Simulation summary

formula  space group  case  functional  cell volume per atom [A^3/atom]  experiment
MnTiO<sub>2</sub>Br<sub>2</sub>  Pmm2  -  rev-vdW-DF2  19  -
Pb5SeTe4  R-3m  -1.5% uniaxial strain along [11-20]  DFT-PBEsol  32  -
GaAlN<sub>2</sub>  P3m1  -  DFT-PBEsol  11  -
GaAl3O6  R-3  R-3 order with 50% unlike pairs  DFT-PBE  9  -
Ni<sub>2</sub>Pt<sub>2</sub>GeSi<sub>3</sub>  Pm  at a pressure of 7.5 GPa  DFT-PBEsol  13  -
In<sub>2</sub>GaAl<sub>2</sub>N<sub>5</sub>  R3m  -  PET-OMAD-S+D3(BJ) (machine-learned potential)  12  -
Li<sub>2</sub>BiNbO<sub>6</sub>  R3  -  PET-OMat-S (machine-learned potential)  12  -
Pb<sub>2</sub>Si<sub>3</sub>C<sub>3</sub>Sn<sub>2</sub>  R3m  at a pressure of 16 GPa  PET-OMat-S (machine-learned potential)  16  -
ZrSiO<sub>4</sub>  P2  -  DFT-r2SCAN  16  ZrSiO4 (I41/amd): volume 10.94 Å³/atom (diffraction)
Ti2WNbO8  Cm, monoclinic  biaxially strained by -0.5% in the (001) plane  CHGNet 0.3.0 (machine-learned potential)  13  -
ScGaAl<sub>2</sub>O<sub>6</sub>  Cm  -  DFT-PBEsol  10  -
Ca<sub>2</sub>Cd<sub>2</sub>AlAs  P-6  -  DFT-PBEsol  23  -
NaCl-type KI  -  at a pressure of 3 GPa  DFT-PBEsol  36  KI (Fm-3m) at ambient pressure: volume 44.09 Å³/atom (diffraction)
GeSi<sub>2</sub>N<sub>4</sub>  Cc  uniaxially strained by -2% along [001]  DFT-PBEsol  10  -
LaTaO4  P-4m2  -  MACE-MPA-0 (machine-learned potential)  13  LaTaO4 (Cmc21): volume 13.72 Å³/atom (diffraction)
Ta<sub>2</sub>Nb<sub>3</sub>TiC<sub>6</sub>  Pm  uniaxially strained by -1.2% along [010]  DFT-r2SCAN  11  -